1. PtPdGeSi in Pm, no. 6, external pressure of 2.5 GPa: DFT (LDA) density of states at the Fermi energy 0.259 states/eV per atom
2. rhombohedral elemental antimony, (10-10) plane strained biaxially by -3%, remaining dimensions unchanged: DFT (PBE) (remark: doubtful) N(E) within ~0.2 eV of EF 0.090 states/eV per atom
3. h-MgO in P63/mmc: DFT (PBE) bulk modulus B0 127 GPa; vs experimental value: MgO (Fm-3m): bulk modulus = 162.8 GPa (298 K, isothermal)
4. cubic barium metatitanate: revPBE atomic volume 13.2 Å³/atom; vs experimental value: volume = 12.89 Å³/atom (diffraction)
5. cubic perovskite CsCaF3 in Pm-3m, +3.38% shear strain between [110] and [001]: PBE0@PBE calculated bandgap 10.12 eV
6. In3NPAs in P3m1, +0.75% uniaxial strain along [0001]: PBE+D3(BJ) calculated bandgap 0.00 eV
7. Nb2CN in R-3m, no. 166, +1% (10-10) biaxial strain: DFT (PBEsol) atomic volume 11.0 Å³/atom
8. boron monoarsenide (BAs) in P63/mmc, no. 194, +3% (0001) biaxial strain: DFT (LDA) ΔE vs. the undeformed cell 42.58 meV per atom, average of the two in-plane principal stresses (tension taken as positive) 12.24 GPa
9. MnP2GeSe6, sheet: DFT (PBEsol) ionization potential 4.92 eV
10. PtK2C2 in P-3m1, no. 164, +2% strain applied along the [11-20] axis: DFT (PBE) (remark: doubtful) hole eff. mass (directional harmonic avg.) 0.490 m_0
11. FeNi2 in Cmmm: LAK (remark: doubtful: it includes the strain energy of another functional's geometry) heat of formation -0.10 eV/atom
12. monoclinic nickel tungsten oxide, -1.5% strain applied along the [001] axis: DFT (PBEsol) atomic volume 10.3 Å³/atom; vs experimental value: unstrained NiWO4 (P2/c): volume = 10.65 Å³/atom (diffraction)
13. Mg3ZnSe4 in C2/m: MACE-MPA-0 (machine-learned potential) shear modulus (VRH average) 38.08 GPa, Young's modulus (Voigt–Reuss–Hill average) 95.26 GPa, νH 0.251, longitudinal sound speed in the polycrystalline material 4.986 km s⁻¹, polycrystalline transverse sound velocity 2.875 km s⁻¹, elastic-constant Debye temperature TD 347.4 K
14. scandium sesquioxide (Sc2O3) in R-3c, no. 167: revTPSS calculated bandgap 4.40 eV; vs experimental value: Sc2O3 (cubic, Ia-3): band gap = 6.0 eV
15. CuAu-ordered Ga2PAs in P-4m2: PET-OMAD-S+D3(BJ) (machine-learned potential) atomic volume 20.7 Å³/atom
16. Pt3CoGeSi3 in Pm, no. 6: DFT (PBEsol) heat of formation -0.66 eV/atom
17. Ti2Cd2P3Cl3 in C2/m, no. 12: PBE+D3(BJ) (remark: doubtful) hole eff. mass (directional harmonic avg.) 0.732 m_0
18. MnPdS2 in Pmm2, no. 25: PET-OMat-S (machine-learned potential) (remark: not the ground state) bulk modulus B0 54 GPa
19. MgZnBr4 in Cmmm: GW (G0W0 from PBE) calculated bandgap 4.08 eV
20. elemental iron (Fe) in Im-3m, no. 229, bcc starting configuration: DFT (r2SCAN) calculated bandgap 0.00 eV; vs experimental value: band gap = 0 eV (a metal, no gap)
21. TiHfSi4 in Amm2, no. 38, +3% (001) biaxial strain: DFT (PBE) maximum first-shell Si–neighbour separation r_max 2.816 Å, strain perpendicular to the (001) plane -2.254 %
22. ZnCdMg4As4 in Pm, no. 6: HSE06@PBE calculated bandgap 1.09 eV
23. Hf3Zr3Ti2O16 in C2: DFT (PBE) heat of formation -3.32 eV/atom
24. Hg2B2O5 in P-1: HSE06@PBE calculated bandgap 4.15 eV
25. NiAl in C2/m, +1% biaxial strain in the (010) plane: LDA (VWN) N(E) within ~0.2 eV of EF 0.519 states/eV per atom
26. tetragonal Ruddlesden-Popper Sr3Hf2O7 in I4/mmm: DFT (r2SCAN) calculated bandgap 4.19 eV
27. Pb2Cs2Cl3Br3 in P4mm, no. 99: DFT (PBEsol) heat of formation -1.46 eV/atom
28. InCuCoSb in Pmn21, no. 31: DFT (PBE) N(E) within ~0.2 eV of EF 0.630 states/eV per atom
29. SnPbGe2 in P-4m2, -3% uniaxial strain along [001]: DFT (LDA) calculated bandgap 0.00 eV
30. Al2Ga3N2As3 in R3m, no. 160, -0.75% strain applied along the [0001] axis: DFT (PBE) mean transverse normal strain 0.193 %
31. Zr2LaNaO6 in Imm2, no. 44, -1% strain applied along the [010] axis: DFT (PBEsol) cell parameter a 5.791 Å, unit cell dimension b 7.979 Å, length of lattice vector c 5.748 Å, theoretical density 5.506 g/cm3, mean NN distance 2.135 Å, minimum first-shell distance around Zr 2.057 Å
32. GeTiCSn in R3m: DFT (LDA) atomic volume 18.3 Å³/atom